formula, space group, system, method, remark, atomic volume [A^3/atom], experimental value
rhombohedral Al₅N₂P₃, R3m, -, HSE06, -, 16.1, -
tetragonal Nb₅Mo₃, P4/mmm, -1% biaxial strain in the (100) plane, SevenNet-l3i5 (machine-learned potential), -, 17.3, -
rhombohedral Ba₃Ca₃Bi₂SbH₃, R32, at 8 GPa, r²SCAN, -, 24.5, -
tetragonal GdIr₂Ga₂, I4/mmm, -, MACE-MPA-0 (machine-learned potential), -, 18.2, -
cubic zinc hexafluorotitanate, Fm3̄m, -, r2SCAN+D3(BJ), -, 14.5, -
tetragonal Co₃SiAl₂, P4/mmm, -, PET-OMat-S (machine-learned potential), -, 11.3, -
tetragonal Ba₂HfSe₄, I4/mmm, -, SevenNet-l3i5 (machine-learned potential), -, 31.7, -
L11 PtCu, R-3m, at 9 GPa, MACE-MPA-0 (machine-learned potential), -, 13.4, -
RbTaO3, Pm-3m, -, HSE06, -, 13.1, RbTaO3 (C2/m): volume 16.53 Å³/atom (diffraction)
tetragonal Ru₄NiPd₃Si₄, I4̄2m, -, r²SCAN, doubtful, 13.7, -
MgZnGeS4, I-4, -2.4% uniaxial strain along [110], r²SCAN, -, 21.5, -
tetragonal ScHfV₂P₂, I4mm, -, HSE06, -, 14.9, -
hexagonal TiCoGe, P6̄2m, -, r²SCAN, -, 13.5, -
gamma-indium monoselenide, -, -1.6% uniaxial strain along [11-20], r2SCAN+D3(BJ), -, 29.4, -
tetragonal Ba₂LiAuO₄, P4/mmm, -, HSE06, -, 15.9, -
Sr2BiSbO6, R-3, -, r²SCAN, -, 14.8, -
monoclinic Sr₂CrNbO₆, C2/m, at 4 GPa, MACE-MPA-0 (machine-learned potential), not the ground state, 12.6, -
trigonal Cd₈Se₃Te₅, P3m1, -, PBEsol, -, 31.8, -
orthorhombic BaCu₄P₂, Cmmm, -, LDA, -, 16.2, -
tetragonal Hf₂Pd₃Ag, P4mm, -, HSEsol, -, 16.8, -
Rb2KPdCl5F, Cm, -, vdW-DF2, -, 28.6, -
Mg4TeS2Se, Pmm2, -, OFR2, -, 25.4, -
rhombohedral BaZnInSn, R3m, -, AM05, -, 29.4, -
Y3In, P4/mmm, -, MS2, -, 29.8, -